Simulation summary

MgSc2Ir (P4/mmm), +1% biaxial strain in the (110) plane, other dimensions held by PBEsol => computed E_gap 0.00 eV
Fe4Cd3Ge (P4/mmm, #123), using the Fe4Al3Ge cell parameters by LDA => computed E_gap 0.00 eV
ordered Sn0.25Ge0.75 (R3m, #160), under 1.5 GPa by PBEsol => computed E_gap 0.00 eV
In2AlPAs2 (Pm), +2% uniaxial strain along [001] by LDA (remark: doubtful: the gap is so narrow that the bands may be crossed or inverted) => computed E_gap 0.08 eV
Pb2CdSnTe4 (Imm2, #44) by HSE06 (remark: doubtful: the gap is so narrow that the bands may be crossed or inverted) => computed E_gap 0.10 eV
anti-CdCl2-type Cs2O, (0001) plane strained biaxially by +3%, remaining dimensions unchanged by PBEsol => computed E_gap 0.74 eV [experimental value: unstrained Cs2O (R-3m): band gap 2.0 eV (approximate)]
GaSH (P1, #1) by evGW@r2SCAN => computed E_gap 4.09 eV
MoAg (Pmma, #51), using the MoPt cell parameters by PBEsol => computed E_gap 0.00 eV
Cs2BaCd2Se4 (C2/m) by r2SCAN => computed E_gap 1.90 eV
Sr3Mg3SeTeS4 (C2, #5) by HSE06 => computed E_gap 2.73 eV
TiAu4 (I4/m, #87), under biaxial strain of -1% in the (001) plane by r2SCAN+rVV10+SOC => computed E_gap 0.00 eV
NaAgIn2Se4 (Ama2, #40) by PBEsol => computed E_gap 0.00 eV
ordered Ga0.625Al0.375P (Amm2, #38) by BLYP => computed E_gap 1.78 eV
Pb3ZrTi2O9 (Cmmm, #65), under 6 GPa by HSE06 => computed E_gap 3.22 eV
Cr2PtB2 (Immm, #71), using the Cr2NiB2 cell parameters by HSEsol => computed E_gap 0.00 eV
Mn3IrN (Pm-3m) by r2SCAN-L (remark: not the ground state; doubtful) => computed E_gap 0.00 eV
InGeP (P63mc), -4.5% biaxial strain in the (11-20) plane, other dimensions held by LDA => computed E_gap 0.00 eV
Pd6NiBi (P4/mmm), -2% uniaxial strain along [001] by PBEsol+DMFT => computed E_gap 0.00 eV
KBaI2Br (Pmmm, #47), under a pressure of 1.5 GPa, starting symmetry P21/m by r2SCAN => computed E_gap 2.49 eV
CrAl3 (I4/mmm) by HISS (remark: not the ground state) => computed E_gap 0.00 eV
PdAu3Sn6 (P3m1), -2.4% biaxial strain in the (0001) plane by optB86b-vdW => computed E_gap 0.00 eV
KPN2 (Fd-3m, #227) by DD-r2SCANH => computed E_gap 4.91 eV
Rb2CaSe2O8 (R-3m, #166) by DSH => computed E_gap 8.57 eV
RbGeCl3 (Pmn2_1, #31) by MS2 => computed E_gap 3.55 eV [experimental value: RbGeCl3 (P21/m): optical gap 3.9 eV (powder, UV-visible absorption edge)]
Ag3TlZrS4 (P-43m, #215) by HSE06 => computed E_gap 2.91 eV
Rh8Ge (I4/mmm), -1.5% biaxial strain in the (110) plane by HISS => computed E_gap 0.00 eV
La3NbO7 (Pnma, #62) by HSE06 => computed E_gap 4.48 eV [experimental value: La3NbO7 (phase not stated): band gap 3.9 eV (powder)]
InGa7Se5S3 (P3m1), -4.5% biaxial strain in the (0001) plane, other dimensions held by HSE06+D3 => computed E_gap 2.24 eV
PbSnTe2 (Amm2, #38) by GW (G0W0@PBEsol) => computed E_gap 0.34 eV
Ba7FeBi2O2 (I4/mmm, #139) by TASK => computed E_gap 0.00 eV
double perovskite MgLa2GeO6 by HSE06 => computed E_gap 6.14 eV
Ca4ZnO5 (I4, #79) by PBEsol => computed E_gap 3.23 eV